DFT results

crystal & symmetry & case & functional & remark & result & experimental value \\
\hline
HgS$_2$Se$_2$Zn$_3$ & Amm2 & - & MACE-MPA-0+D3(BJ) (machine-learned potential) & - & volume 22.7 Å3/atom & - \\
N$_5$NbTi$_4$ & C2/m & - & DFT-PBE & - & formation energy from the elements -1.59 eV atom⁻¹ & - \\
Sr2HfSnO6 & I4/m & - & TPSS & - & effective mass of electrons 0.37 m_e & - \\
Fe$_4$GeSi$_3$ & R3 & - & rSCAN & doubtful: it includes the strain energy of another functional's geometry & formation energy from the elements -0.12 eV atom⁻¹ & - \\
PbSSnTe & R3m & - & DFT (r2SCAN) & - & calculated lowest direct bandgap 0.411 eV & - \\
MoW & Cmmm & under biaxial strain of +2.4% in the (100) plane, other dimensions fixed & DFT (LDA) & without LO-TO splitting & highest phonon wavenumber at q = 0 (without LO–TO splitting) 223 cm^-1 & - \\
trirutile-type Al$_2$O$_6$Te & - & - & MACE-MPA-0 (machine-learned potential) & - & C$_{44}$ 128.8 GPa; ν (Hill average) 0.262; longitudinal acoustic velocity (polycrystalline average) 8.368 km s⁻¹; polycrystalline shear wave velocity 4.755 km s⁻¹; elastic-constant Debye temperature T$_D$ 731.9 K & - \\
GeSi$_4$Sn$_5$ & R3m & (11$\bar{2}$0) in-plane biaxial strain of -1% & DFT-PBEsol & - & volume 26.8 Å3/atom & - \\
WMo6CrN8 & Pm & +1% biaxial strain in the (001) plane & PET-OMat-S (machine-learned potential) & - & volume 10.0 Å3/atom & - \\
AlInN$_2$ & P3m1 & ε = +2.25% along [1$\bar{1}$00], all other strain components zero & GLLB-SC & - & effective mass of electrons 0.18 m_e & - \\
LaO$_3$Sc & P3m1 & - & GW (G₀W₀@PBE) & - & calculated band gap 5.30 eV & LaO3Sc (Pnma): band gap = 6.0 eV (onset of optical conductivity) \\
W3Se5S & - & sheet, +1% biaxial strain in its plane & rSCAN & doubtful & ionization potential (IP) 5.36 eV & - \\
Ba$_2$O$_9$SrTi$_3$ & Cmmm & - & DFT-PBEsol & - & calculated band gap 1.79 eV & - \\
Ge$_7$Si$_3$ & R3m & pressure: 0.5 GPa & DFT-PBE & - & volume 22.5 Å3/atom & - \\
marcasite FeS$_2$ & Pnnm & (001) in-plane biaxial strain of +2% & PET-OMAD-S (machine-learned potential) & - & volume 13.4 Å3/atom & unstrained FeS2 (Pnnm): volume = 13.61 Å³/atom (diffraction) \\
rutile F$_2$Ni & - & (001) in-plane biaxial strain of +1% & CHGNet 0.3.0 (machine-learned potential) & - & volume 11.7 Å3/atom & unstrained F2Ni (P42/mnm): volume = 11.11 Å³/atom (diffraction) \\